Benchmark for half-Heusler HoNiSb

Band gap
- calculated, DFT (PBEsol): 0.00 eV
- calculated, r2SCAN meta-GGA: 0.00 eV
- calculated, DFT (PBE): 0.00 eV
- calculated, HSE03: 0.00 eV
- calculated, r2SCAN+U, with Ho³⁺ and U = 5 eV, on the r2SCAN structure: 0.22 eV
- lab: 0.15 eV (thermal activation gap)

Volume
- calculated, r2SCAN+D3: 20.36 Å³/atom
- calculated, vdW-DF-cx: 20.39 Å³/atom
- calculated, r2SCAN meta-GGA: 20.71 Å³/atom
- calculated, r2SCAN0: 20.44 Å³/atom
- calculated, HSE06 hybrid DFT: 20.67 Å³/atom
- calculated, LAK: 21.64 Å³/atom
- calculated, RPBE: 21.78 Å³/atom
- calculated, DFT (PBEsol): 20.2 Å³/atom
- calculated, r2SCANh: 20.58 Å³/atom
- calculated, DFT-LDA: 19.58 Å³/atom
- calculated, DFT (PBE): 21.17 Å³/atom
- calculated, vdW-DF2: 23 Å³/atom
- calculated, B3LYP: 21.61 Å³/atom
- calculated, revPBE: 21.61 Å³/atom
- lab: 20.74 Å³/atom (diffraction)
- lab: 20.46 Å³/atom (diffraction)

Lattice constant a
- calculated, BLYP: 6.446 Å
- calculated, DFT (PBE): 6.334 Å
- calculated, OFR2: 6.254 Å
- calculated, DFT (PBEsol): 6.236 Å
- calculated, BEEF-vdW: 6.363 Å
- calculated, HSE06+D3: 6.176 Å
- calculated, r2SCAN meta-GGA: 6.286 Å
- calculated, rev-vdW-DF2: 6.289 Å
- calculated, revPBE: 6.377 Å
- calculated, HSE06 hybrid DFT: 6.283 Å
- calculated, vdW-DF2: 6.511 Å
- calculated, DFT-LDA: 6.171 Å
- calculated, PBE0: 6.282 Å
- calculated, LAK: 6.38 Å
- lab: 6.29 Å (diffraction)
- lab: 6.262 Å (powder)